According to HSEsol, Ba2ScTaO6 (P4/mmm) has a calculated band gap of 4.4 eV. In the lab, Ba2ScTaO6 (Fm-3m) shows a band gap of 4.66 eV (powder, diffuse reflectance).
At the DFT (r2SCAN) level, SrTa2O6 (P4/mmm) shows a calculated band gap of 2.6 eV. In experiments on SrTa2O6 (phase not stated), the band gap is 4.4 eV (powder).
According to hybrid DFT (HSE06), GaAlPSb (P-4m2) (at 6 GPa) has a calculated band gap of 1.0 eV.
At the evGW0@r²SCAN level, KMg2InSe2S2 (Fmm2) shows a calculated band gap of 3.7 eV.